Computed values

CdSb2O6 (P-31m) / HSE06 hybrid DFT / computed minimum vertical gap between the valence and conduction bands 3.87 eV
KRh4Zn2P2 (I4/mmm) / r2SCAN meta-GGA / E_f -0.65 eV per atom
hafnium(IV) nitride (P6_3/m) / DFT (PBE) / atomic volume 17.0 Å3/atom [observed: Hf3N4 (I-43d): volume 10.75 Å³/atom (diffraction)]
RbAuF2 (R-3m) / r2SCAN meta-GGA / mass density 5.13 g/cm³ / energy relative to competing phases 100 meV atom⁻¹ / cohesive energy 3.29 eV per atom
RbFeAs (P4/nmm) / r2SCAN meta-GGA / atomic volume 33.0 Å3/atom
TlBiSI2 (P2_1/m) / rev-vdW-DF2 / mass density 6.42 g/cm³ / energy relative to competing phases 27 meV atom⁻¹
Li4Mn4NiAs4 (Cm) / r2SCAN meta-GGA / max. atomic moment 3.96 Bohr magnetons / saturation magnetisation μ_0M_s 0.00 T / energetic preference for ferromagnetism over the lowest-lying alternative ordering -202.4 meV per magnetic atom
Co3O2F4 (C2/m) / r2SCAN meta-GGA / atomic volume 10.6 Å3/atom
Ba2Sr2BiBr5 (Immm) / r2SCAN+rVV10 / E_f -2.15 eV per atom
Ca4LaMg4In (P4/m) / DFT (PBE) / E_f -0.18 eV per atom
Ac2TeI4 (C2/m) / r2SCAN meta-GGA / mass density 6.20 g/cm³ / energy relative to competing phases 28 meV atom⁻¹ / cohesive energy 3.89 eV per atom
TiPtSb (F-43m) / r2SCAN meta-GGA / energetic preference for ferromagnetism over the lowest-lying alternative ordering 37 meV per magnetic atom
GeBr4 (P21/c) / r2SCAN+D4 / E_latt 54.5 kJ mol⁻¹
Ti2Nb2C3S (P6_3/mmc) / r2SCAN meta-GGA / mass density 6.14 g/cm³ / energy relative to competing phases -7 meV atom⁻¹ / cohesive energy 7.04 eV per atom / DOS at the Fermi level 0.30 per eV per atom
calcium ferrite-type NaV2O4 / r2SCAN meta-GGA / atomic volume 10.0 Å3/atom [observed: NaV2O4 (C2/c): volume 11.58 Å³/atom (293 K, diffraction)]
Ag3F8 (P-1) / HSE06 hybrid DFT / computed energy band gap 2.10 eV
NbGeSb (P4/nmm) / r2SCAN meta-GGA / atomic volume 19.1 Å3/atom
Ba2EuTaO6 (Fm-3m) / r2SCAN meta-GGA / max. atomic moment 5.90 Bohr magnetons / saturation magnetisation μ_0M_s 0.45 T / energetic preference for ferromagnetism over the lowest-lying alternative ordering 1 meV per magnetic atom
Mn4Sc3N8 (R-3m), transition: Curie / PBE force theorem / Curie–Weiss temperature from the magnetic force theorem 23 K
Y3Pt2CuAl3 (P-62m), nonmagnetic calculation / r2SCAN meta-GGA / mass density 7.63 g/cm³ / cohesive energy 5.23 eV per atom / DOS at the Fermi level 0.51 per eV per atom
CaRhF7 (Imma) / r2SCAN meta-GGA / atomic volume 17.3 Å3/atom
MnRhO4 (Cmmm) / r2SCAN meta-GGA / computed energy band gap 0.00 eV
Cu3Au-type TiPt3 / r2SCAN meta-GGA / net magnetization 0.00 μB/atom
SrMo2Ge2 (I4/mmm) / r2SCAN meta-GGA / mass density 7.14 g/cm³ / energy relative to competing phases 153 meV atom⁻¹ / cohesive energy 4.40 eV per atom / DOS at the Fermi level 0.73 per eV per atom
CuZnBS3 (Cc) / HSEsol / computed minimum vertical gap between the valence and conduction bands 3.10 eV
Na2LiSb (P63/mmc) / r2SCAN meta-GGA / net magnetization 0.00 μB/atom
CaMnSb2 (Pnma) / r2SCAN meta-GGA / atomic volume 26.2 Å3/atom
AlSbO3 (P-31c) / r2SCAN+rVV10 / shear modulus 35 GPa / modulus of elasticity 86 GPa
Fe3Ni3Ge2 (P-4m2) / r2SCAN meta-GGA / atomic volume 11.7 Å3/atom
BaAs3 (C2/m) / r2SCAN meta-GGA / computed energy band gap 0.00 eV
LiOsRh2 (Imm2) / DFT (PBE) / net magnetization 0.00 μB/atom
YbCuSi (P6_3/mmc) / r2SCAN meta-GGA / atomic volume 18.7 Å3/atom [observed: volume 17.60 Å³/atom (diffraction)]